DFT results

| Formula | Space group | System | Method | Remark | Result | observed |
|---|---|---|---|---|---|---|
| TaRhIrCo | Pmmm | - | DFT-PBEsol | - | electronic density of states near the Fermi level (within about 0.2 eV) 0.639 states/eV per atom; mean Fermi velocity ⟨v_F⟩ 3.953 10⁵ m/s | - |
| Co1 Fe3 Ni5 Pt3 | Pmmm, no. 47 | applied [001]–[100] shear of +2.25% | DFT-PBE | - | net magnetic moment μ 1.25 μB/atom | - |
| L12 Ni3Pt | Pm-3m, no. 221 | (001) biaxial strain, ε = +2.25% | PET-OMat-S (machine-learned potential) | - | energy relative to the unstrained structure 8.852 meV atom⁻¹; direction-averaged in-plane stress σ_ip (positive for tension) 4.949 GPa | - |
| Mo1 S2 Se2 Ta1 | P3m1, no. 156 | at 3 GPa | PBE+D3(BJ) | - | cell length a 3.258 Å; c-axis length 11.98 Å; ρ 7.523 g/cm^3; avg. NN distance r_NN 2.464 Å; minimum first-shell coordination distance d_min of S 2.407 Å; largest S–ligand distance in the first coordination shell 2.437 Å | - |
| BaAl2TiO6 | R32 | - | DFT-PBE | - | directionally averaged hole effective mass (harmonic mean) 0.977 m_e | - |
| Hf2 Mo1 N4 Ti1 | P4mm, no. 99 | - | DFT-PBEsol | doubtful: it includes the strain energy of another functional's geometry | formation energy -1.74 eV per atom | - |
| lonsdaleite (carbon) | - | (0001) biaxial strain, ε = +0.8% | DFT-r2SCAN | - | volume per atom 5.7 A^3/atom | unstrained C (P63/mmc): volume 5.66 Å³/atom (diffraction) |
| ordered Mg0.5Zn0.5Te | P3m1, no. 156 | - | GLLB-SC | - | directionally averaged hole effective mass (harmonic mean) 0.362 m_e | - |
| ordered Hf0.5Zr0.5C | R-3m, no. 166 | - | PET-MAD-S 1.6 (machine-learned potential) | - | volume per atom 12.8 A^3/atom | - |
| S2 Te2 Ti1 W1 | P3m1, no. 156 | - | rev-vdW-DF2 | - | volume per atom 22.0 A^3/atom | - |
| Hg2Mg4Se3Te3 | P3m1 | - | DFT-PBEsol | - | bulk modulus B_0 42 GPa | - |
| As1 I1 Mg2 | P3m1, no. 156 | (10-10) biaxial strain, ε = -2.25% | DFT-PBEsol | - | energy relative to the unstrained structure 8.474 meV atom⁻¹; direction-averaged in-plane stress σ_ip (positive for tension) -2.274 GPa | - |
| ordered Ga0.5Al0.5N | P3m1, no. 156 | - | PBE+D3 | - | theoretical VBM–CBM gap 2.58 eV | - |
| ordered RuGe0.25Si0.75 | R3, no. 146 | - | RPBE | - | formation energy -0.49 eV per atom | - |
| Co1 Cu3 | R-3m, no. 166 | - | DFT-PBEsol | - | electronic density of states near the Fermi level (within about 0.2 eV) 0.663 states/eV per atom; mean Fermi velocity ⟨v_F⟩ 4.226 10⁵ m/s; spin polarization near E_F -50.65 %; largest local spin magnetic moment μ_spin 1.579 Bohr magnetons | - |
| Mo2 Se8 V1 W1 | P-6m2, no. 187 | (0001) biaxial strain, ε = +1% | PBE+D3(BJ) | - | electronic density of states near the Fermi level (within about 0.4 eV) 0.166 states/eV per atom; spin polarization near E_F -24.50 %; largest local spin magnetic moment μ_spin 0.811 Bohr magnetons | - |